First-principles data

Within PBEsol, PTaO4 in Cmmm is found to have a volume of 9 Å³ per atom.
rock-salt silver monochloride in Fm-3m, #225 was studied in PBE, where its lattice constant a equals 5.606 Å, its density equals 5.404 g/cm³ and its mean distance to the nearest neighbour equals 2.803 Å. Experimentally, it has a = 5.549 Å (chlorargyrite, rock salt, 299 K, X-ray diffraction) and a density of 5.56 g/cm³ (single crystal, 293 K).
MoSiC2 in P63mc, #186 (biaxial ε_∥ = +2%, (10-10) plane) was studied in PBEsol, where its volume equals 12 Å³ per atom.
ordered In0.75Sc0.25N in P-43m, #215 was studied in PBE (remark: doubtful), where its mean electronic relative permittivity equals 7.599.
Within CHGNet 0.3.0 (machine-learned potential), NiSi2 in Fm-3m is found to have a volume of 13 Å³ per atom. In the lab, it shows a volume of 13.17 Å³/atom (diffraction).
Within MACE-MPA-0 (machine-learned potential), Cd4Sn2SiGeO12 in R-3 (remark: without LO-TO splitting) is found to have a top optical phonon of 717 cm⁻¹.
Within PBE+D3(BJ), HfSnCl6 in P312, #149 (external pressure of 3 GPa) is found to have a calculated smallest direct gap of 2.901 eV.
Within MACE-MPA-0 (machine-learned potential), InScSi2O7 in C2, #5 is found to have a lowest optical phonon at the zone centre (negative if imaginary) of 124.2 cm⁻¹.
Within PBEsol, InC in Fm-3m, #225 is found to have an elastic constant C44 of 56.44 GPa, a Poisson's ratio (Hill average) of 0.304, a longitudinal speed of sound in a polycrystal of 5.399 km/s, a transverse speed of sound in a polycrystal of 2.864 km/s and an elastic Debye temperature of 399.9 K.
TlGaBi2 in P-4m2, #115 (lattice fixed to that of InGaBi2) was studied in LDA, where its mean Fermi velocity equals 6.457 10⁵ m/s.
SrHfSb6 in Cm, #8 was studied in PET-MAD-S 1.6 (machine-learned potential) (remark: without LO-TO splitting), where its top optical phonon equals 193 cm⁻¹.
Within PBEsol, a sheet of CoBr2 (+2.4% uniaxial strain along a shortest lattice vector, other dimensions held) is found to have a work function of 5.7 eV.
Within PBE, TiNiCuAl in P4mm (-1.2% biaxial strain in the (001) plane) (remark: doubtful) is found to have a density of states within about 0.2 eV of the Fermi level of 0.796 states/eV per atom, a largest spin moment on one atom of 0.363 μB and an energy relative to the unstrained cell of 1.960 meV/atom.
YScInN3 in Imm2, #44 was studied in PBEsol, where its density equals 6.324 g/cm³, its mean distance to the nearest neighbour equals 2.286 Å, its lattice constant a equals 3.310 Å, its lattice constant b equals 4.695 Å, its lattice constant c equals 9.824 Å and its mean distance from the In site to its 6 nearest neighbours equals 2.361 Å.
Within r²SCAN, SnSi2 in I41/amd, #141 is found to have an energy of formation of 0.4 eV per atom.
Within GLLB-SC, Mg3F2Br4 in I4/mmm (+2.4% biaxial strain in the (001) plane, other dimensions held) is found to have a hole mass (harmonic mean over directions) of 1.515 m_e.